Crystal; Space group; System; Theory; ΔG_pbx (pH 7, 1.23 V) [eV atom⁻¹]; Mole fraction of constituent elements other than O and H leached or evolved as gas at 1.23 V, pH 7 [%]; Volume of O-bearing solid corrosion products normalized to the volume of material consumed (pH 7, 1.23 V)
Hf5N8Ti2; Immm; pH: 7; a Pourbaix diagram (r2SCAN, with tabulated energies of ions and oxides); 3.70; 53; 1.4
Ba2CeO6Pt; Fm-3m; pH: 7; a Pourbaix diagram (r2SCAN+U, with tabulated energies of ions and oxides); 0.25; 50; 0.5
OSnSr3; P63/mmc; pH: 7; a Pourbaix diagram (r2SCAN+rVV10, with tabulated energies of ions and oxides); 4.11; 75; 0.3
Ba2TiO4; P21/c; pH: 7; a Pourbaix diagram (r2SCAN, with tabulated energies of ions and oxides); 0.40; 67; 0.3
Rb5Mn2O8(O2)2; P-1; pH: 7; a Pourbaix diagram (r2SCAN, with tabulated energies of ions and oxides); 0.32; 71; 0.2
Ag6Re2O8TeSe; P21; pH: 7; a Pourbaix diagram (r2SCAN, with tabulated energies of ions and oxides); 0.54; 100; 0.0
La8O48Sb8TcTi7; P312; pH: 7; a Pourbaix diagram (r2SCAN, with tabulated energies of ions and oxides); 0.03; 12; 0.8
MoNbTi; P3m1; pH: 7; a Pourbaix diagram (r2SCAN, with tabulated energies of ions and oxides); 8.52; 31; 1.7